Simulation summary

Crystal, Symmetry, Case, lab value, Theory, Remark, Mean atomic volume [Å³/atom]
AlInGa6As8, I-42m, +1% uniaxial strain along [100], -, DFT (LDA), -, 22.8
B35 FeGe, -, -, FeGe (P213): volume 12.89 Å³/atom (diffraction), DFT-r2SCAN, doubtful, 14.8